Calculated properties

Task: estimate the GGA-PBEsol result for BaYb2NiO5 (Immm, no. 71) (remark: doubtful: the pseudopotential, basis or grid may have caused an error).
Answer: V/N 12.7 Å³/atom
Experiment gives BaYb2NiO5 (Immm) a volume of 13.11 Å³/atom (diffraction).

Task: estimate the r²SCAN result for K2SrCr2O8 (R-3m, no. 166).
Answer: E_f -2.35 eV/atom

Task: estimate the SevenNet-0 (machine-learned potential) result for Y2ScAg (P4/mmm, no. 123).
Answer: Voigt–Reuss–Hill shear modulus 13.48 GPa, Young's modulus E in the Hill approximation 37.61 GPa, C11 77.38 GPa, C12 50.04 GPa, C13 52.82 GPa and C33 71.74 GPa

Q: What does DFT-LDA give for the (100) surface of Zr2Te (C2/m) (15.2 Å film)?
A: The WF is 4.26 eV.

Task: estimate the WC result for CrIr (P4/mmm).
Answer: DOS within ~0.2 eV of E_F 0.932 states/eV per atom and Fermi velocity averaged over the Fermi surface 4.254 10⁵ m/s

Task: estimate the HSE06+D3(BJ) result for BiI2Br (P1, no. 1).
Answer: V/N 38.3 Å³/atom

Q: What does OFR2 give for V4AlC2P(11-20) surface (P-6m2, no. 187) (7.4-Å-thick slab)?
A: The WF is 3.98 eV.

Task: estimate the GGA-PBEsol result for FeCo3(100) surface (I4/mmm, no. 139) (7.0-Å-thick slab).
Answer: WF 4.70 eV

Task: estimate the HSEsol result for a neutral gallium-on-indium antisite in a sheet of InGa3Se3S (32-atom simulation cell).
Answer: calculated widest band gap in the vicinity of the Fermi level 2.603 eV and calculated ε(lowest unoccupied) − ε(highest occupied) 2.603 eV

Q: What does HSE12s give for BeP2(100) surface (P2_1/c, no. 14) (7.9-Å-thick slab)?
A: The E_vac − E_CBM is 3.79 eV.

Task: estimate the N12 result for BaSr2Cd6N6 (P-31m, no. 162).
Answer: V/N 16.8 Å³/atom

Q: What does HSE give for HfSn4S3Se7 (P3m1, no. 156)?
A: The calculated widest band gap in the vicinity of the Fermi level is 0.921 eV and the calculated ε(lowest unoccupied) − ε(highest occupied) is 0.921 eV.

Q: What does vdW-DF-cx give for antimony replacing sulfur (site 2 of 5) in Zr3Ti2S10 (P-1, no. 2) (sublattice concentration 1/20)?
A: The calculated ε(lowest unoccupied) − ε(highest occupied) is 0.000 eV.

Task: estimate the HSE result for CsRbY2Se4(11-20) surface (P-6m2, no. 187) (8.4-Å-thick slab).
Answer: calculated min. direct gap 3.083 eV

Task: estimate the GGA-PBEsol result for a neutral phosphorus vacancy (next to 1 B) in Ga2BP3 (P3m1, no. 156) (relative to the pure elements, supercell of 24 atoms).
Answer: formation energy E_f 2.74 eV

Q: What does GGA-PBEsol give for the neutral gallium self-interstitial in La3CoGa3Ge2 (P31m, no. 157) (relative to the pure elements, supercell of 27 atoms)?
A: The formation energy E_f is 0.77 eV.

Task: estimate the r²SCAN result for Co4Ni(001) surface (Immm, no. 71) (6.1-Å-thick slab).
Answer: net spin moment 1.61 μB per atom

Task: estimate the HSE result for SrBe2P2 (I4/mmm, no. 139).
Answer: V/N 16.7 Å³/atom

Task: estimate the DFT-LDA result for Ge substituting for Al (site 6 of 8) in Al8AsSb7 (P3m1) (1 in 32) (remark: doubtful: the moment doesn't fit the electron count, so bands are partly filled on this k-mesh).
Answer: cell spin magnetic moment 0.555 μB and maximum atom-resolved spin moment 0.088 μB

Task: estimate the r²SCAN result for iron replacing cobalt in MnCoNi2 (P4/mmm, no. 123) (dopant: Fe, 12.5%).
Answer: DOS within ~0.4 eV of E_F 0.614 states/eV per atom, spin polarisation of the electronic states near the Fermi level -47.85 %, cell spin magnetic moment 54.23 μB and maximum atom-resolved spin moment 3.517 μB

Task: estimate the GGA-PBEsol result for a neutral selenium vacancy (next to 1 As) in a sheet of AsSe2 (30-atom simulation cell).
Answer: E_vac − E_CBM 4.09 eV

Task: estimate the optB88-vdW result for antimony replacing selenium (site 1 of 4) in In7GaSe4S4 (P1, no. 1) (sublattice concentration 1/8).
Answer: calculated ε(lowest unoccupied) − ε(highest occupied) 0.000 eV

Task: estimate the HSE result for Sc substituting for Ti in TiCu2Al4 (R3m) (1 in 4).
Answer: substitution energy E_sub 0.55 eV

Task: estimate the MACE-MPA-0 (machine-learned potential) result for SrAu8Ag3 (Cm, no. 8).
Answer: E_f -0.19 eV/atom